Simulation summary

Zr2TaMn3 (P4/mmm), +1.6% uniaxial strain along [001], other dimensions held
functional: r²SCAN
electronic density of states near the Fermi level (within about 0.2 eV): 1.148 states/eV per atom
largest on-site spin moment: 3.064 μ_B

Mg3CdZn2S6 (Cm)
functional: HSE06
remark: doubtful: it includes the strain energy of another functional's geometry
formation energy per atom: -1.2 eV per atom

Y$_6$Rh$_2$Al$_5$GaGe$_4$ (Amm2)
functional: r2SCAN+D3(BJ)
formation energy per atom: -1.0 eV per atom

MoMnFeGa (P-43m)
functional: LDA
remark: doubtful: it includes the strain energy of another functional's geometry
formation energy per atom: -0.2 eV per atom

AgAlGeS4 (I-4), +2% uniaxial strain along [001]
functional: PBEsol
V/N: 22 Å^3/atom

TaNiAgAl (F$\bar{4}$3m)
functional: MACE-MPA-0 (machine-learned potential)
lowest zone-center optical phonon frequency (negative if imaginary): 97.24 cm-1

Sr2CdAl7 (P-4m2)
functional: PBEsol
formation energy per atom: -0.2 eV per atom

Sc2S3 (Fddd), +2.4% biaxial strain in the (001) plane, other dimensions held
functional: PBEsol
harmonic average of the effective mass of holes over crystal directions: 0.419 m₀
strain energy E$_s$: 10.01 meV atom⁻¹
half-trace of the in-plane stress tensor (compression negative): 3.081 GPa

C$_{16}$H$_6$F$_4$N$_2$O$_2$ (P2$_1$/c), under 2 GPa pressure
functional: rVV10
lowest zone-center optical phonon frequency (negative if imaginary): 51.96 cm-1

FeB-type titanium monoboride, +3% axial strain in the [100] direction
functional: BEEF-vdW
V/N: 11 Å^3/atom
expt.: unstrained TiB (Pnma): volume 10.67 Å³/atom (diffraction)

Ti$_2$MoWPt$_2$Al$_{10}$ (Fmm2), under 5 GPa pressure
functional: r²SCAN
V/N: 15 Å^3/atom

Ti$_3$NbCN$_3$ (Amm2)
functional: r²SCAN
bulk modulus: 293 GPa

La$_4$Sc$_2$O (I4/mmm)
functional: MACE-MPA-0 (machine-learned potential)
remark: without LO-TO splitting
highest Γ-point phonon frequency: 341 cm-1

ScInS$_2$ (P6$_3$/mmc)
functional: HSE06
calculated smallest valence-to-conduction band gap at the same k-point: 2.204 eV
harmonic average of the effective mass of holes over crystal directions: 0.291 m₀

ZrSnS$_2$Se$_2$ (C2/m)
functional: vdW-DF3-opt2
formation energy per atom: -0.9 eV per atom

YAgSe2 (R-3m), on the lattice of ScAgSe2
functional: rVV10
m$_e$*: 0.70 m₀

GaAg$_3$ (P6$_3$/mmc)
functional: PBEsol
formation energy per atom: 0.0 eV per atom

yttrium platinum borocarbide (I4/mmm), +2% strain along [001], no Poisson relaxation
functional: r²SCAN
electronic density of states near the Fermi level (within about 0.2 eV): 0.350 states/eV per atom
strain energy E$_s$: 6.058 meV atom⁻¹
applied uniaxial stress (σ > 0 for tension): 7.442 GPa

mercurous iodide (I4/mmm)
functional: rev-vdW-DF2
V/N: 36 Å^3/atom
expt.: volume 34.92 Å³/atom (150 K, diffraction)

Ga$_2$STe$_2$ (Imm2), under biaxial strain of +1.5% in the (100) plane
functional: r²SCAN
remark: doubtful
m$_e$*: 0.19 m₀

Pb2NaCuS2F2 (P-4m2)
functional: r²SCAN
volumetric mass density: 6.827 g/cm^3
average nearest-neighbour interatomic distance: 2.535 Å
lattice parameter a: 4.070 Å
unit-cell edge length c: 8.853 Å
⟨d$_{NN}$⟩ (Na site, 8-fold coordination): 2.710 Å

BeSn2ZnTe4 (C2/m), -1% biaxial strain in the (001) plane
functional: r²SCAN
electronic density of states near the Fermi level (within about 0.2 eV): 0.257 states/eV per atom

CuTi2Sb3 (P-4m2), on the lattice of CuTa2Sb3
functional: WC
calculated bandgap energy: 0.0 eV

GdYP2 (R-3m), -2.4% biaxial strain in the (0001) plane
functional: r²SCAN
calculated bandgap energy: 0.0 eV

ZrTi$_2$V$_6$ (C2/m)
functional: optPBE-vdW
electronic density of states near the Fermi level (within about 0.2 eV): 1.596 states/eV per atom

GaAlSTeSe (P1), under biaxial strain of -1% in the (100) plane
functional: r²SCAN
m$_e$*: 0.33 m₀

MnFe2Pt2Pd5 (P4mm)
functional: WC
net magnetic moment μ: 1.2 Bohr magnetons per atom

Ti2NbMn3 (P4/mmm), -2.25% uniaxial strain along [001], other dimensions held
functional: MS-B86bl
reflectance R at λ = 589 nm: 56.48 %
real part of the complex refractive index at 589 nm: 5.128
extinction coefficient at 589 nm: 3.095
real part of the complex refractive index at 193 nm: 0.732
extinction coefficient at 193 nm: 2.684

purple plague (AuAl$_2$) (Fm$\bar{3}$m), (111)-plane biaxial strain: +2%, cell clamped out of plane
functional: BEEF-vdW
calculated bandgap energy: 0.0 eV
expt.: unstrained AuAl2 (Fm-3m): band gap 0 eV (a metal, no gap)

TiNb$_4$Mo (F$\bar{4}$3m)
functional: PBEsol
ν$_H$: 0.372
aggregate compressional wave velocity V$_P$: 5.473 km/s
v$_t$ (polycrystal): 2.469 km/s
Debye temperature from elastic constants: 317.9 K

Au$_3$BiSe$_4$ (I$\bar{4}$2m)
functional: HSE06
calculated bandgap energy: 0.0 eV

NbCu (P4/nmm)
functional: SevenNet-l3i5 (machine-learned potential)
V/N: 15 Å^3/atom